formula & symmetry & case & method & remark & average volume per atom [A^3/atom] & measured \\
\hline
TlAgRb₂F₆ & C2/m & under uniaxial strain of -2% in the [100] direction & PBEsol & - & 17.9 & - \\
pyrite-type GeO₂ & - & - & PBEsol & - & 8.7 & GeO2 (P42/mnm): volume = 9.23 Å³/atom (diffraction) \\
2H-YCuO2 & P63/mmc & +2.4% biaxial strain in the (10-10) plane & PBEsol & - & 15.5 & - \\
CaCu3O4 & Pm-3n & - & PBEsol & - & 10.5 & - \\
AlPdLi₂ & F4̄3m & - & OFR2 & - & 13.9 & volume = 13.72 Å³/atom (diffraction) \\
Sc₂Sn₃Se₃Te₃ & C2/m & - & PBEsol & - & 27.4 & - \\
NiPtMoMn & Pmmm & - & MACE-MPA-0 (machine-learned potential) & - & 13.6 & - \\
wurtzite MnSe & - & - & r2SCAN & not the ground state & 26.0 & volume = 24.70 Å³/atom (diffraction) \\
C₁₀H₂₂MnN₄O₁₆P₄ & P1̄ & under an applied pressure of 7.5 GPa & rVV10 & - & 7.8 & C10H22MnN4O16P4 (P-1) at ambient pressure: volume = 9.59 Å³/atom (291 K, diffraction) \\
Co₂Fe₇ & P3̄m1 & biaxially strained by +1.5% in the (0001) plane & PET-OMat-S (machine-learned potential) & - & 11.7 & - \\
GaNi₂Fe & P4/mmm & - & SevenNet-l3i5 (machine-learned potential) & - & 11.9 & - \\
KCN5O2 & Cc & -1.5% biaxial strain in the (001) plane & PET-MAD-S 1.6 (machine-learned potential) & - & 13.9 & - \\
GeI₄ & C2/c & - & rev-vdW-DF2 & - & 41.6 & GeI4 (Pa-3): volume = 42.02 Å³/atom (diffraction) \\
CdI2-type FeBr2 & P-3m1 & spins parallel & r²SCAN+rVV10 & - & 24.6 & FeBr2 (P-3m1): volume = 25.63 Å³/atom (293 K, diffraction) \\
La2TiGeO7 & Cmc21 & - & r2SCAN & - & 12.4 & - \\
La4RhLi2In & R-3m & - & r2SCAN & - & 27.5 & - \\
GaZn₂Rh & P2₁/m & - & r2SCAN & - & 14.0 & - \\
WCoSb₂ & P6₃/mmc & - & PET-OMat-S (machine-learned potential) & - & 18.6 & - \\
D024 Pt₃Ti & - & biaxially strained by +1.5% in the (101̄0) plane & MEAM (force field) & - & 15.6 & unstrained Pt3Ti (P-3m1): volume = 14.61 Å³/atom (diffraction) \\
C11b AlCr₂ & - & under an applied pressure of 2 GPa & PET-OMat-S (machine-learned potential) & - & 12.4 & - \\
Nb6PdGa & P3 & - & MACE-MPA-0 (machine-learned potential) & - & 17.5 & - \\
Cr₂MnSiSe₆ & R3 & biaxially strained by +2% in the (0001) plane & r2SCAN & - & 21.0 & - \\
BiIn₂LaSe₄ & P2/m & biaxially strained by -1.2% in the (010) plane & MACE-MPA-0 (machine-learned potential) & - & 31.0 & - \\
C₄H₆O₂ & Fdd2 & under an applied pressure of 8 GPa & rVV10 & - & 7.1 & - \\
Ti2Nb2MoNi & P4mm & +1.5% biaxial strain in the (110) plane & PBEsol & - & 15.6 & - \\
PtTaSSe₃ & P3m1 & - & HSE06+D3(BJ) & - & 20.0 & - \\
ZnSc₃ & Pm3̄m & - & optPBE-vdW & - & 21.2 & - \\
VSi₂C₃ & Cmc2₁ & Cmc21 configuration, 33% heteroatomic pairs & PBEsol & - & 10.6 & - \\
C₆H₁₀Cl₄N₄Pd & P1̄ & - & r²SCAN+D3(BJ) & - & 12.3 & - \\
KSn2As2 & R-3m & - & r2SCAN & - & 28.5 & - \\
Sn₂AuPdLa & P4/nmm & under uniaxial strain of -0.75% in the [110] direction & PBEsol & - & 22.8 & - \\
Ta & Im-3m & - & BEEF-vdW & - & 18.4 & volume = 18.06 Å³/atom (diffraction) \\